First-principles data

cubic strontium titanium oxide (space group Pm-3m)
functional: PBE0
remark: the highest polar mode's
TO phonon at Γ: 537 cm⁻¹

zinc disulfide (space group Pa-3), based on the r2SCAN crystal structure
functional: G₀W₀@PBE
calculated band gap: 2.45 eV
expt.: band gap 2.7 eV

cubic yttrium(III) oxide
functional: B3LYP
bulk modulus: 143 GPa
expt.: bulk modulus 146 GPa (powder, equation of state)

filled skutterudite CaFe4Sb12
functional: r2SCANh
remark: in its own antiferromagnetic order
magnetic moment: 0.00 μB per atom

La2S3 (space group Pnma)
functional: revPBE
volume: 25.8 Å³ per atom
expt.: volume 25.78 Å³/atom (diffraction)

β-iron monoboride (space group Pnma)
functional: MS2
isotropic shear modulus: 177 GPa
isotropic Young's modulus: 433 GPa
isotropic Poisson's ratio: 0.223
elastic constant C11: 412 GPa
elastic constant C12: 204 GPa
elastic constant C13: 121 GPa
expt.: Young's modulus 600 GPa (orthorhombic), Poisson's ratio 0.15

antifluorite K2Se (space group Fm-3m)
functional: BEEF-vdW
lattice constant a: 7.819 Å
expt.: a = 7.692 Å (antifluorite)

Rb2Cu2TiS4 (space group P42/mcm)
functional: rVV10
formation energy: -1.12 eV per atom

beta′-CuZn
functional: rVV10
isotropic shear modulus: 31.5 GPa
isotropic Young's modulus: 86.6 GPa
isotropic Poisson's ratio: 0.373
elastic constant C11: 121 GPa
elastic constant C12: 110 GPa
elastic constant C13: 110 GPa
expt.: shear modulus 36.9 GPa (298 K, Hill average of single-crystal elastic constants, ultrasonic), Poisson's ratio 0.356 (298 K, adiabatic, Hill average of single-crystal elastic constants, ultrasonic), C11 129 GPa (B2, single crystal, 298 K), C12 109.7 GPa (single crystal); CuZn (bcc): Young's modulus 98.067 GPa (polycrystal)

P-phase NaNbO3 (space group Pbcm)
functional: revPBE
volume: 12.6 Å³ per atom
expt.: volume 11.92 Å³/atom (diffraction)

hexagonal gallium monosulfide, structure from r2SCAN with the rVV10 vdW correction
functional: r2SCAN+rVV10 with independent particles and G0W0's gap
electronic permittivity: 5.89
expt.: electronic permittivity 6.7 (hexagonal, in the basal plane)

Zr2Ga (space group I4/mcm)
functional: OFR2
magnetic moment: 0.00 μB per atom

rocksalt rubidium bromide (space group Fm-3m)
functional: r2SCAN+rVV10
cohesive energy: 3.14 eV per atom
expt.: cohesive energy 3.12 eV per atom (NaCl structure)

AlTi4N3 MAX phase
functional: r2SCAN+rVV10
remark: the same as without the splitting, since it is a metal in r²SCAN+rVV10
highest phonon at Γ with LO-TO splitting: 620 cm⁻¹

barium zinc fluoride (space group Cmc21)
functional: r2SCAN
elastic constant C33: 84.9 GPa
elastic constant C44: 19.9 GPa
elastic constant C66: 29.5 GPa

dysprosium orthovanadate (space group I41/amd)
functional: BLYP
isotropic shear modulus: 49.3 GPa
isotropic Young's modulus: 130 GPa
isotropic Poisson's ratio: 0.322
elastic constant C11: 219 GPa
elastic constant C12: 40.6 GPa
elastic constant C13: 78.9 GPa
expt.: C11 242 GPa, C12 50 GPa

α-caesium antimony chloride (space group P321), structure from r2SCAN with the rVV10 vdW correction
functional: G₀W₀@PBE
calculated band gap: 3.72 eV
expt.: optical gap 2.86 eV (single crystal, 295 K, UV-vis absorption edge)

rhombohedral B4C (space group R-3m)
functional: LAK
formation energy: -0.04 eV per atom
expt.: formation enthalpy -72 kJ/mol

zinc(II) selenide
functional: BLYP
highest phonon at Γ with LO-TO splitting: 223 cm⁻¹
LO phonon at Γ: 223 cm⁻¹
expt.: zone-centre LO phonon 250 cm⁻¹ (zincblende)

CsCl-type ZrRu
functional: optB88-vdW
lattice constant a: 3.266 Å
expt.: a = 3.25 Å (diffraction)

germanium
functional: optB86b-vdW
longitudinal speed of sound: 4.92 km/s
transverse speed of sound: 3.01 km/s
Debye temperature: 344 K
expt.: longitudinal speed of sound 5.295 km/s (cubic, 0 K), transverse speed of sound 3.207 km/s (cubic, 0 K), Debye temperature 370 K (diamond, 0 K)

antifluorite dilithium telluride
functional: PBE
formation energy: -1.04 eV per atom
expt.: formation enthalpy -355.64 kJ/mol, or -1.2287 eV/atom (298.15 K)

nickel
functional: optB86b-vdW
elastic constant C33: 298 GPa
elastic constant C44: 138 GPa
elastic constant C66: 138 GPa
expt.: C44 124 GPa (cubic, single crystal, 298 K, adiabatic)

full-Heusler LiPd2Ge
functional: optB86b-vdW
longitudinal speed of sound: 4.43 km/s
transverse speed of sound: 1.87 km/s
Debye temperature: 245 K
expt.: Debye temperature 244 K (from the heat capacity's T³ term, on a polycrystal)